Formula	Symmetry	System	expt.	Functional	Remark	Result
1T-PtSe2	P-3m1	sheet, 4 layers	-	rev-vdW-DF2	doubtful	height between the outermost atoms 17.77 Å; mean spacing of the layers 5.051 Å
NaLiRa2Ag2As4	C222	-	-	SCAN+rVV10	-	volume 24.0 Å³/atom
MgFe2P2O8	P1	neutral O vacancy (site 7 of 8), 26-atom cell	-	PBEsol	-	net spin moment of the cell 16 μB; largest spin moment on one atom 3.331 μB
Zr6AlAs2	-	(10-10) film, about 13 Å thick (on the ordered crystal's own axes), with Hf for the outermost Zr	-	LDA	-	work function 3.89 eV
Cs2Sb	Pnma	neutral Sb vacancy (11-fold site), 48-atom cell	-	PBEsol	doubtful: the result may have an error that comes from the set-up or the analysis	largest spin moment on one atom 0.047 μB
VPt7Ge2	I4/mmm	W incorporated on the vanadium sublattice, 1 in 5	-	r2SCAN+rVV10	-	density of states within about 0.4 eV of the Fermi level 0.472 states/eV per atom; spin polarisation near the Fermi level 25.62 %; net spin moment of the cell 7.146 μB; largest spin moment on one atom 1.761 μB
Zr6AuSn	Pm-3	neutral Zr vacancy, 32-atom cell, from the pure elements	-	r2SCAN+SOC	doubtful: it includes the strain energy of another functional's geometry	defect formation energy 2.49 eV
Ti2Cr2C3	R-3m	-	-	r2SCAN	-	energy of formation -0.23 eV/atom
Sc4RuCo3	P4/mmm	-	-	PBEsol	-	lattice constant a 3.104 Å; lattice constant c 12.34 Å
Hf2TiCrC4	C2/m	-	-	r2SCAN	-	volume 11.0 Å³/atom
Mg5AgSn4	P4/mmm	neutral Mg-on-Sn antisite (site 1 of 2), 40-atom cell	-	r2SCAN+SOC	-	density of states within about 0.4 eV of the Fermi level 0.382 states/eV per atom
WPt2(010) surface	Immm	7.9 Å film	-	mTASK	-	density of states within about 0.2 eV of the Fermi level 0.668 states/eV per atom
rhombohedral bismuth iron oxide	R3c	-	ordered moment = 3.9 μB (for Fe, give or take 0.2, including the spin that spreads onto neighbouring oxygen, at 5 K, by inelastic neutron scattering, on a single crystal)	HISS	-	computed widest gap near the Fermi level 4.325 eV; computed gap between filled and empty levels 4.325 eV; largest spin moment on one atom 4.137 μB
Ba2SiSSe3	P2_1/m	P incorporated on the Se sublattice (site 1 of 2), 16.7% P	-	r2SCAN+D4	-	computed widest gap near the Fermi level 1.930 eV; computed gap between filled and empty levels 0.402 eV
Ag2SnSe2Te(010) surface	Cmc2_1	11.3 Å film	-	HSE06	-	ionization energy 5.76 eV
TiRu6Si5	Cmmm	-	-	r2SCAN+SOC	-	density of states within about 0.4 eV of the Fermi level 0.172 states/eV per atom